First-principles data

At the r²SCAN+SOC level, NbZrN2 (P-6m2) shows a volume of 11.3 Å³ per atom.
According to DFT-r2SCAN, tetragonal Mo<sub>5</sub>B<sub>2</sub>Si (#140) (+2.4% isotropic strain within the (001) plane) has a volume of 12.9 Å³ per atom. Measurements on unstrained Mo5B2Si (I4/mcm) find a volume of 12.46 Å³/atom (diffraction).
At the DFT-PBEsol level, cubic LiBiHf<sub>2</sub>O<sub>6</sub> (#225) shows a volume of 13.4 Å³ per atom.
At the PET-OMat-S (machine-learned potential) level, SnGeSi6 (P-42m) shows a volume of 22.5 Å³ per atom.
At the r²SCAN+D3(BJ) level, Al2PAs (P3m1) shows a volume of 21.5 Å³ per atom.
According to DFT-r2SCAN, NaAlTe2 (I4/mcm) (at 1 GPa) has a volume of 28.3 Å³ per atom.
At the DFT-PBEsol level, 3C-carborundum shows a volume of 10.4 Å³ per atom. In experiments on SiC (F-43m), the volume is 10.35 Å³/atom (diffraction).
According to PET-OMat-S (machine-learned potential), GaAl6As5Sb2 (R3m) (+1.6% biaxial strain in the (0001) plane) has a volume of 26.0 Å³ per atom.
According to DFT (LDA), trigonal Hg<sub>6</sub>SeTe<sub>5</sub> (#156) has a volume of 32.9 Å³ per atom.
According to PET-OMat-S+D3(BJ) (machine-learned potential), diamond (carbon) (-0.75% isotropic strain within the (111) plane) has a volume of 5.6 Å³ per atom. In experiments on unstrained C (Fd-3m), the volume is 5.67 Å³/atom (293 K, diffraction).
According to DFT-PBEsol, orthorhombic ordered Ga<sub>0.6</sub>Al<sub>0.4</sub>Sb (#44) has a volume of 28.9 Å³ per atom.
At the DFT (LDA) level, MgCu2S2 (P-4m2) shows a volume of 16.2 Å³ per atom.